Calculated properties

With r2SCAN+U, we obtain for orthorhombic Rb$_{2}$MnCl$_{5}$ (space group Cmc2$_{1}$) a cell volume per atom of 31 Å^3/atom.
With DFT-PBE, we obtain for tetragonal Eu$_{2}$Nb$_{5}$O$_{9}$ (space group P4/mmm) a cell volume per atom of 13 Å^3/atom.
With r2SCAN+rVV10, we obtain for monoclinic PtAl$_{2}$Br$_{8}$ (space group C2/m) a cell volume per atom of 31 Å^3/atom.
Calculations on trigonal NiV$_{2}$O$_{6}$ (space group P$\bar{3}$1m) with DFT-PBE yield a cell volume per atom of 10 Å^3/atom. Experiment gives NiV2O6 (P-1) a volume of 10.88 Å³/atom (diffraction).